We ran r2SCAN+rVV10 on RbBiHgSe₃ (space group #63) and found that its mean atomic volume is 30.1 Å^3/atom. Measurements on Li2CO3 (C2/c) find a volume of 9.88 Å³/atom (diffraction). We ran r²SCAN on zabuyelite (dilithium carbonate) (space group #15) and found that its mean atomic volume is 9.6 Å^3/atom. When Ca₂CoRhH₆ (space group #225) is calculated with r²SCAN, the mean atomic volume is 9.1 Å^3/atom. We ran r2SCAN+U on K₂LiCrF₆ (space group #225) and found that its mean atomic volume is 12.5 Å^3/atom. In experiments on BaGa2H2 (P-3m1), the volume is 17.40 Å³/atom (diffraction). We ran r2SCAN+D3 on BaGa2H2 (space group P-3m1) and found that its mean atomic volume is 17.1 Å^3/atom. When CoS2 (Pa-3) is measured, the volume is 14.16 Å³/atom (295 K, diffraction). We ran r²SCAN on cattierite (cobalt disulphide) and found that its mean atomic volume is 14.1 Å^3/atom. When NdPaO4 (space group P4/mmm) is calculated with r²SCAN, the mean atomic volume is 13.6 Å^3/atom. We ran r²SCAN on Sr3Ga2As4 (space group C2/c) and found that its mean atomic volume is 27.1 Å^3/atom.